DFT results

Crystal  Space group  System  observed  Theory  Result
In$_7$AlSb$_8$  No. 216  -  -  r2SCAN+rVV10  elastic shear modulus 23 GPa; Young's modulus E 60 GPa
TlZnScSe$_3$  No. 160  -  -  DFT (r2SCAN)  magnetization M 0.00 Bohr magnetons per atom
Na$_2$Ba$_2$(O$_2$)$_3$  No. 12  -  -  DFT (r2SCAN)  calculated band gap 2.88 eV
Mg2WMo5S8  P1  neutral S vacancy  -  r2SCAN+rVV10  total magnetic moment difference (cell with one vacancy minus perfect cell) 0.00 μ_B
LaNbO4  Cmc21  -  -  DFT (r2SCAN)  magnetization M 0.00 Bohr magnetons per atom
neodymium aluminate perovskite(01-18) slab  No. 167  -  -  DFT (r2SCAN)  specific surface energy 1.73 J m⁻²
dizirconium carbide(10-14) slab  No. 166  -  -  r2SCAN+rVV10  E$_{vac}$ − E$_F$ 3.67 eV
yttrium orthoaluminate  No. 62  -  formation enthalpy = -1813.4 kJ/mol (perovskite, 298 K); YAlO3 (P63/mmc): volume = 12.34 Å³/atom (diffraction)  a learned potential, on a structure that the potential relaxed and DFT didn't  mean atomic volume of the structure optimised with a machine-learned potential and not with DFT 12.09 Å³/atom; MLIP formation energy (MLIP-relaxed structure, no DFT relaxation) -3.663 eV atom⁻¹; ML-potential decomposition energy (negative if stable, structure relaxed by the potential and not by DFT) 128 meV atom⁻¹
monazite-type bismuth phosphate  -  -  -  DD-RSH-CAM with spin-orbit coupling  calculated energy by which the lowest direct gap exceeds the band gap with the DD-RSH-CAM functional 0.08 eV
CsRe$_{12}$Si$_{10}$Sb$_2$  No. 123  -  -  DFT (r2SCAN)  magnetization M 0.00 Bohr magnetons per atom
CsLi$_3$Ba$_4$As$_3$  No. 187  -  -  r2SCAN+rVV10  mean atomic volume 36.2 Å³/atom
NbCuAg  No. 129  -  -  DFT (r2SCAN)  ρ 9.32 g cm⁻³; energy of cohesion 4.32 eV atom⁻¹; density of states at the Fermi energy 0.39 per eV per atom